Q: What does PET-MAD-S 1.6+D3(BJ) (machine-learned potential) give for Ga4Al3As7 [R3m] (R3m configuration, 29% heteroatomic pairs)?
A: The E_rel (reference: R3m ordering, 14% unlike pairs) is 0.516 meV per atom.

Task: estimate the PET-OMAD-S (machine-learned potential) result for Mg2ZnO3 [P-3m1].
Answer: cell volume per atom 11.2 Å³ per atom

Task: estimate the DFT (LDA) result for TaGeSi [I4mm] (in the WGeSi lattice).
Answer: density of states within about 0.2 eV of the Fermi energy 0.273 states/eV per atom and average electron speed at the Fermi level 7.755 10⁵ m/s

Task: estimate the AM05 result for Hf2Si2PI [P4mm] (+2% axial strain in the [001] direction) (remark: doubtful).
Answer: density of states within about 0.2 eV of the Fermi energy 0.197 states/eV per atom

Q: What does DFT (r2SCAN) give for WTiRu2O8 [P2/m] (-0.75% axial strain in the [001] direction)?
A: The maximum distance from Ti to its first-shell neighbors is 1.995 Å and the average lateral strain is 0.303 %.

Q: What does DFT-PBE give for CaCdF4 [P4/mmm] (+1.6% biaxial strain in the (100) plane, other dimensions held)?
A: The calculated band gap is 3.94 eV.

Task: estimate the PET-OMat-S (machine-learned potential) result for InGaTe2 [P-6m2] (remark: doubtful: it includes the strain energy of another functional's geometry).
Answer: formation energy -0.34 eV per atom

Task: estimate the PET-OMat-S (machine-learned potential) result for Ti2V2Si3Pd [Pmmm].
Answer: cell volume per atom 13.9 Å³ per atom

Q: What does PET-OMat-S (machine-learned potential) give for Mn3ZnN [Pm-3m]?
A: The cell volume per atom is 11.0 Å³ per atom.
As measured, it has a volume of 11.88 Å³/atom (diffraction).

Q: What does PET-OMat-S (machine-learned potential) give for Ni4AgCuSn2 [R-3m] (+1.5% axial strain in the [0001] direction)?
A: The ΔE vs. the undeformed cell is 1.634 meV per atom and the σ (uniaxial, tension positive) is 2.406 GPa.

Task: estimate the TPSS result for LiLaZn4Ge4 [P4mm] (-3% uniaxial strain along [110]).
Answer: calculated band gap 0.00 eV

Task: estimate the DFT-PBE result for Sn2AlBiO6 [Fm-3m] (under an applied pressure of 6 GPa).
Answer: density of states within about 0.2 eV of the Fermi energy 0.017 states/eV per atom

Task: estimate the PET-OMAD-S (machine-learned potential) result for GaSc3N4 [P-43m].
Answer: cell volume per atom 13.5 Å³ per atom

Q: What does DFT (r2SCAN) give for CuCo2BiO4 [C2/m] (under an applied pressure of 10 GPa) (remark: doubtful)?
A: The density of states within about 0.2 eV of the Fermi energy is 0.237 states/eV per atom.

Q: What does PET-MAD-S 1.6 (machine-learned potential) give for ScInN2 [C2/m] (remark: without LO-TO splitting)?
A: The maximum zone-center phonon frequency (no LO-TO splitting) is 612 cm⁻¹.

Task: estimate the rev-vdW-DF2 result for a sheet of Ge2SSe (+2% biaxial strain in its plane).
Answer: ionization potential 5.03 eV